{"compound": "zinc tin oxide ZnSnO₂", "space_group": "P2₁/m, no. 11", "method": "MACE-MPA-0 (machine-learned potential)", "remark": "doubtful: it includes the strain energy of another functional's geometry", "formation energy [eV/atom]": -1.32}
{"compound": "ordered ZnS₀.₂₅Se₀.₅Te₀.₂₅", "space_group": "Pm, no. 6", "method": "TASK", "calculated direct gap Eg,dir [eV]": 2.061}
{"compound": "cristobalite-like germanium(IV) selenide", "space_group": "I4̄2d, no. 122", "system": "-2.4% [100] uniaxial strain", "method": "GGA-PBE", "V/N [Å³/atom]": 28.9}
{"compound": "cubic strontium zirconium oxide", "method": "GGA-PBEsol", "V/N [Å³/atom]": 14.0, "measured": "SrZrO3 (Pnma): volume 13.79 Å³/atom (diffraction)"}
{"compound": "Al₇As₄Sb₃", "space_group": "R3m, no. 160", "system": "+1% biaxial strain in (0001), no Poisson relaxation", "method": "GGA-PBE", "electron band mass [m₀]": 0.08}
{"compound": "ordered Hf₀.₆₂₅Zr₀.₃₇₅Si", "space_group": "C2, no. 5", "method": "SCAN", "DOS within ~0.4 eV of EF [states/eV per atom]": 0.296}
{"compound": "VPtGeSi", "space_group": "Pm, no. 6", "system": "-1.5% equibiaxial strain in (001)", "method": "PET-OMat-S (machine-learned potential)", "V/N [Å³/atom]": 15.1}
{"compound": "3C-gallium(III) phosphide", "method": "GGA-PBEsol", "VRH Poisson's ratio": 0.258, "Vickers hardness (empirical model) [GPa]": 7.593, "vL (polycrystal) [km/s]": 6.163, "aggregate shear-wave velocity VS [km/s]": 3.522, "elastic-constant Debye temperature TD [K]": 424.9, "measured": "Poisson's ratio 0.244 (isotropic average of measured elastic constants), Knoop hardness 950 kgf/mm² (25 g load, orientation-dependent), longitudinal speed of sound 6.32 km/s (298 K), transverse speed of sound 3.75 km/s, Debye temperature 444 K (from the low-temperature elastic constants, on a single crystal)"}
{"compound": "Mo₂N (dimolybdenum nitride)", "space_group": "R3̄m, no. 166", "system": "+1.5% [0001] uniaxial strain", "method": "MACE-MPA-0 (machine-learned potential)", "V/N [Å³/atom]": 11.9, "measured": "unstrained Mo2N (I41/amd): volume 11.76 Å³/atom (diffraction)"}
{"compound": "NaAg₄Bi₂ intermetallic", "space_group": "R3̄m, no. 166", "method": "SevenNet-0 (machine-learned potential)", "elastic tensor component C11 [GPa]": 80.24, "elastic tensor component C12 [GPa]": 53.14, "elastic tensor component C13 [GPa]": 36.89, "elastic tensor component C33 [GPa]": 44.35, "elastic tensor component C44 [GPa]": 8.80}
{"compound": "ZrGeO₄ (zirconium orthogermanate)", "space_group": "I4̄m2, no. 119", "method": "LDA", "calculated Eg [eV]": 3.25}
{"compound": "half-Heusler ZrPtGe", "space_group": "F-43m", "system": "on the lattice of TiPtGe", "method": "GGA-PBE", "calculated Eg [eV]": 1.38}